First-principles data

B3LYP gives CuSiO3·H2O dioptase a calculated energy gap of 4.10 eV. In experiments on CuSiO3·H2O (R-3), the band gap is 3.8 eV (rhombohedral dioptase, hexahydrate, powder, 300 K, UV-VIS reflectance).

vdW-DF-cx gives Mo2BC (Cmcm) a volume of 10.3 Å³/atom.

revPBE gives A15 V3Ge a lattice parameter a of 4.789 angstrom. Experimentally, it has a = 4.769 Å (beta-W type (A15), X-ray diffraction).

r²SCAN predicts that galaxite (MnAl2O4) has a lattice parameter a of 8.192 angstrom. In the lab, MnAl2O4 (Fd-3m) shows a = 8.258 Å (galaxite, spinel, 298 K, X-ray diffraction).

rVV10 gives SnF4 (I4/mmm) a volume of 13.5 Å³/atom. When it is measured, the volume is 13.01 Å³/atom (diffraction).

PBE0 predicts that Ga4SnSe7 (Pc) has a lattice parameter a of 7.659 angstrom, a unit-cell parameter b of 6.769 angstrom, a cell length c of 13.198 angstrom and a crystallographic angle β of 106.16 degrees. As measured, it has a = 7.577, b = 6.666, c = 13.023 Å (293 K, X-ray diffraction, on the paper's own axes).

r2SCAN with spin-orbit coupling gives ordered chalcopyrite ZnSnP2 (on the r2SCAN structure) (remark: by independent particles and with the shift to HSE06's gap) an ion-clamped dielectric constant of 9.89. When it is measured, the electronic permittivity is 8.08 (chalcopyrite, 300 K).

rVV10 gives Na2IrO3 (C2/m) a volume of 11.7 Å³/atom.

BEEF-vdW gives KY(TeO3)2 (Pnma) a heat of formation of -1.94 eV per atom.

r2SCANh predicts that B2 ZrCo (Pm-3m) has a magnetic moment per atom of 0.49 μ_B/atom.

RPBE gives RhSn2 (I4/mcm) a heat of formation of -0.34 eV per atom.

r2SCAN+D3 gives AlO(OH) (Pmn21) a bulk modulus B of 180 GPa. In the lab, it shows a bulk modulus of 162.9 GPa (single crystal, Brillouin scattering).

HSEsol predicts that chalcopyrite ZnGeAs2 has an elastic constant C33 of 116 GPa, an elastic constant C44 of 58.8 GPa and an elastic constant C66 of 57.3 GPa.

revTPSS predicts that Co2Al5 (P63/mmc) has a v_L of 7.69 km s⁻¹, a transverse sound velocity v_t of 4.55 km s⁻¹ and a Debye characteristic temperature of 631 K. Experimentally, it has a Debye temperature of 601 K (single crystal, calorimetric, relaxation calorimetry).

GGA-PBE predicts that ErFeO3 (Pnma) (remark: 4f moments left out) has a spin magnetic moment μ_S on the iron atom of 3.52 μ_B. As measured, it has an ordered moment of 4.6 μB (orthorhombic perovskite, for Fe, neutron diffraction).

RPA predicts that tetragonal BaC2 (I4/mmm) (on the r2SCAN structure) has a cohesive energy E_coh of 5.53 eV per atom.

rev-vdW-DF2 predicts that Ti2SnC MAX phase (P63/mmc) has a lattice parameter a of 3.160 angstrom and a cell length c of 13.678 angstrom. As measured, Ti2SnC (P63/mmc) has a = 3.163, c = 13.675 Å.

GGA-PBEsol gives tetragonal BaO2 a static ε_r of 16.1. In the lab, it shows a static permittivity of 10.7 (298 K, at 2 MHz).

DFT-LDA predicts that CsGdHgSe3 (Cmcm) has a lattice parameter a of 4.191 angstrom, a unit-cell parameter b of 15.456 angstrom and a cell length c of 10.833 angstrom. When it is measured, a = 4.276, b = 15.877, c = 11.114 Å (153 K, diffraction, on the paper's own axes).

revPBE gives Heusler Pd2ZrIn a heat of formation of -0.68 eV per atom.

B3LYP predicts that ilmenite-type MgSiO3 has a heat of formation of -2.91 eV per atom. Experimentally, it has a formation enthalpy of -1490 kJ/mol, or -3.0875 eV/atom (ilmenite, 298 K).

vdW-DF2 predicts that GaSb has a zone-center TO phonon frequency of 182 1/cm. Measurements on it find a zone-centre TO phonon of 27.6 meV.

PBE0 gives NaSc(SeO3)2 (Pnma) a lattice parameter a of 12.909 angstrom, a unit-cell parameter b of 5.489 angstrom and a cell length c of 8.206 angstrom. When NaSc(SeO3)2 (Pnma) is measured, a = 12.807, b = 5.465, c = 8.141 Å (298 K, diffraction, on the paper's own axes).

r2SCAN+D3 gives AsSeI (P21/c) a volume of 30.4 Å³/atom. Experiment gives it a volume of 30.09 Å³/atom (diffraction).

B3LYP gives Bi2Mo3O12 (P21/c) a calculated smallest direct gap of 4.44 eV. When it is measured, the band gap is 2.88 eV.

GGA-PBE gives LiBaF3 (Pm-3m) (remark: of the electrons alone, at long wavelengths) a refractive index n of 1.61 and a Δn of 0.000. Measurements on it find a refractive index of 1.5 (at 589 nm).

SCAN predicts that Mn2SiO4 (Pnma) has an isotropic shear modulus of 50.3 GPa, an E_iso of 134 GPa, an orientation-averaged Poisson's ratio of 0.331, an elastic constant C11 of 162 GPa, an elastic constant C12 of 97.5 GPa and an elastic constant C13 of 88.5 GPa. Experiment gives it a shear modulus of 54 GPa (olivine, single crystal, 298 K, isotropic average) and a Poisson's ratio of 0.315 (300 K, isotropic, derived from measured elastic moduli).

vdW-DF3-opt2 predicts that Co3O4 (Fd-3m) has a bulk modulus B of 218 GPa. In the lab, it shows a bulk modulus of 190 GPa.

PET-MAD, Reuss's bound at 300 K, on a structure that the potential relaxed and DFT didn't gives rock-salt MgS (Fm-3m) a bulk modulus B of 77 GPa. As measured, it has a bulk modulus of 78.9 GPa.

revPBE predicts that monoclinic NiP2 (C2/c) has a lattice parameter a of 6.574 angstrom, a unit-cell parameter b of 5.630 angstrom, a cell length c of 5.652 angstrom and a crystallographic angle β of 119.35 degrees. In the lab, NiP2 (C2/c) shows a = 6.374, b = 5.616, c = 5.629 Å (single crystal, 100 K, single-crystal X-ray diffraction, on the paper's own axes).

revPBE predicts that EuB6 (Pm-3m) has a spin magnetic moment μ_S on the europium atom of 6.68 μ_B.

GGA-PBE gives calcite-type FeBO3 a highest Γ-point phonon frequency including LO-TO splitting of 1246 1/cm.